First-principles data

According to HSE06, cubic perovskite CsCdF3 (Pm-3m) has a ρ of 5.447 g cm⁻³, an average distance from each atom to its closest neighbor of 2.446 Å, a cell length a of 4.517 Å and an average distance from the Cs site to its 12 nearest neighbors of 3.194 Å. Experiment gives it a density of 5.639 g/cm³ (perovskite (cubic), 298 K, X-ray) and a = 4.465 Å (cubic perovskite). At the r2SCAN level, monoclinic Ta2S5 (No. 15) shows a ρ of 5.627 g cm⁻³, an average distance from each atom to its closest neighbor of 2.296 Å, a cell length a of 15.18 Å, a b lattice parameter of 6.262 Å, a unit cell dimension c of 6.748 Å and a conventional unit cell angle β of 106.0 °. At the r2SCAN level, rhombohedral LaCaPO (No. 166) shows a ρ of 4.094 g cm⁻³, an average distance from each atom to its closest neighbor of 2.489 Å, a cell length a of 4.410 Å, a unit cell dimension c of 32.65 Å and an average distance from the Ca site to its 4 nearest neighbors of 2.810 Å. According to r2SCAN, In2Al4N3As3 (Cm) has a ρ of 4.791 g cm⁻³, an average distance from each atom to its closest neighbor of 2.117 Å, a cell length a of 13.76 Å, a b lattice parameter of 3.627 Å, a unit cell dimension c of 8.714 Å and a conventional unit cell angle β of 105.6 °. According to PBEsol, tetragonal Ir2Co3 (No. 139) has a ρ of 15.55 g cm⁻³, an average distance from each atom to its closest neighbor of 2.491 Å, a cell length a of 2.636 Å, a unit cell dimension c of 17.25 Å and an average distance from the Ir site to its 12 nearest neighbors of 2.633 Å. According to HSE06, orthorhombic TlSr2BiO5 (No. 71) has a ρ of 7.191 g cm⁻³, an average distance from each atom to its closest neighbor of 2.282 Å, a cell length a of 4.221 Å, a b lattice parameter of 6.336 Å, a unit cell dimension c of 11.55 Å and an average distance from the Tl site to its 10 nearest neighbors of 3.173 Å. According to PBEsol, ErZn5 (P6/mmm) has a ρ of 8.348 g cm⁻³, an average distance from each atom to its closest neighbor of 2.642 Å, a cell length a of 5.227 Å, a unit cell dimension c of 4.154 Å and an average distance from the Er site to its 18 nearest neighbors of 3.232 Å. Measurements on it find a = 5.388, c = 4.185 Å (diffraction). According to HSE06, CsSnBiBr6 (P-31m) has a ρ of 3.977 g cm⁻³, an average distance from each atom to its closest neighbor of 3.000 Å, a cell length a of 7.707 Å and a unit cell dimension c of 15.26 Å. According to r2SCAN, LiTePSe (R3m) has a ρ of 3.816 g cm⁻³, an average distance from each atom to its closest neighbor of 2.498 Å, a cell length a of 4.450 Å, a unit cell dimension c of 18.61 Å and an average distance from the Li site to its 4 nearest neighbors of 2.652 Å. At the PBEsol level, hexagonal LaNiSn (No. 194) shows a ρ of 7.656 g cm⁻³, an average distance from each atom to its closest neighbor of 2.823 Å, a cell length a of 4.518 Å, a unit cell dimension c of 7.763 Å and an average distance from the Sn site to its 3 nearest neighbors of 2.608 Å. At the r2SCAN level, TiCoIrCu (P4222) shows a ρ of 11.43 g cm⁻³, an average distance from each atom to its closest neighbor of 2.546 Å, a cell length a of 5.933 Å, a unit cell dimension c of 5.983 Å and an average distance from the Cu site to its 8 nearest neighbors of 2.566 Å. At the PBEsol level, orthorhombic Fe2Mn (No. 71) (remark: not the ground state; doubtful) shows a ρ of 8.924 g cm⁻³, an average distance from each atom to its closest neighbor of 2.431 Å, a cell length a of 2.431 Å, a b lattice parameter of 3.465 Å, a unit cell dimension c of 7.362 Å and an average distance from the Mn site to its 12 nearest neighbors of 2.444 Å.